Calculated properties

## orthorhombic In$_6$P$_4$SbAs [#21]
PBEsol results
Θ$_D$ (elastic): 257.4 K

## orthorhombic La$_4$Pt$_2$Pd$_2$As$_3$P [#25]
SevenNet-l3i5 (machine-learned potential) results
relative energy vs. Imm2 ordering: -0.064 meV/atom

## monoclinic C$_6$H$_6$N$_2$OS$_2$ [#4], at a pressure of 0.5 GPa
HSE06+D3(BJ) results
volume per atom: 10.9 Å3/atom
measured: C6H6N2OS2 (P21) at ambient pressure: volume 11.79 Å³/atom (203 K, diffraction)

## Rb2MnCl6 [Fm-3m], spins up-up-down-down
BEEF-vdW results
magnetic moment per atom: 0.00 Bohr magnetons per atom

## monoclinic TaNb$_3$Ru$_2$Si$_4$ [#8]
GAM results
density of states within about 0.2 eV of the Fermi energy: 0.640 states/eV per atom

## trigonal Ni$_9$In$_2$GaN$_3$ [#164]
WC results
remark: doubtful: it includes the strain energy of another functional's geometry
formation energy from the elements: -0.17 eV atom⁻¹

## tetragonal C$_3$H$_9$In [#86], at a pressure of 4.5 GPa
rVV10 results
lattice parameter a: 12.01 Å
c-axis length: 5.786 Å
ρ: 2.545 g/cm^3
avg. NN distance r$_{NN}$: 1.175 Å
smallest first-neighbour distance of hydrogen: 1.088 Å
maximum distance from H to its first-shell neighbors: 1.096 Å
measured: C3H9In (P42/n) at ambient pressure: a = 13.045, c = 6.278 Å (100 K, diffraction)

## Sr4ZnCdPb4O2S12 [P-4]
TM results
calculated bandgap: 1.20 eV